1. ordered Mg0.5Cd0.5Se (Pmmn): HSE06 hybrid DFT calculated Eg 1.29 eV
2. NaRuF6 (R-3), (0001) in-plane biaxial strain of -1%: GGA-PBEsol (remark: doubtful: it relaxed to a cell whose proportions differ from the given one's by over 8%) net magnetic moment μ 0.38 μ_B/atom
3. ordered KAl0.5Ga0.5S2 (C2): r2SCAN meta-GGA effective mass of electrons 0.37 mₑ
4. Lu2Ge2O7 (lutetium pyrogermanate) (Fd-3m), in the unit cell of Lu2Si2O7: r2SCAN meta-GGA (remark: without LO-TO splitting) ω_max(Γ) 897 cm^-1
5. CaSn2Bi (P4/mmm): RPA@r2SCAN ΔEf -0.34 eV/atom
6. MoAl2 (Cmmm): SevenNet-l3i5 (machine-learned potential) (remark: without LO-TO splitting) ω_max(Γ) 366 cm^-1
7. MgSc2HfN4 (P2/m): r2SCAN meta-GGA cell volume per atom 11.2 Å³/atom
8. SnSe2 (tin diselenide) (P2_1): HISS calculated Eg 2.33 eV [measured: SnSe2 (P-3m1): band gap 1.2 eV (300 K, optical absorption)]
9. Cu2NiSiO4 (P2/m), uniaxial strain ε = +1.6% along [001]: AM05+U net magnetic moment μ 0.25 μ_B/atom
10. AuAg3In2 (Amm2): r2SCAN meta-GGA ΔEf -0.08 eV/atom
11. SrO2 (strontium peroxide) (Cmcm): r2SCAN+D3(BJ) cell volume per atom 17.1 Å³/atom [measured: SrO2 (I4/mmm): volume 13.76 Å³/atom (diffraction)]
12. Zr4PdLi (P4/mmm): LDA (VWN)+SOC density of states within about 0.2 eV of the Fermi energy 0.589 states/eV per atom